First-principles data

Compound  Symmetry  System  Method  Remark  Result  measured
TiAl  I41/amd  -  EAM (force field)  doubtful: it relaxed to a cell whose proportions differ from the given one's by over 8%  volume per atom 17.4 Å^3/atom  -
Ni3S2  R32  -  PET-OMat-S (machine-learned potential)  -  volume per atom 13.4 Å^3/atom  volume 13.50 Å³/atom (diffraction)
hcp Mg  -  -  PW91  -  ρλ along the c-axis 8.863 10⁻¹⁶ Ω m²  -
ZnSiN2  #166  -3% axial strain in the [1-100] direction  PBEsol  -  incompressibility 267 GPa  -